DFT results

Q: What does DD-r2SCANH give for rhombohedral ordered Cd0.25Zn0.75S (No. 160) (under an applied pressure of 6 GPa)?
A: The calculated Eg^dir is 3.450 eV.
Experiment gives Cd0.25Zn0.75S (alloy, P63mc) a band gap of 3.2 eV (film, optical absorption).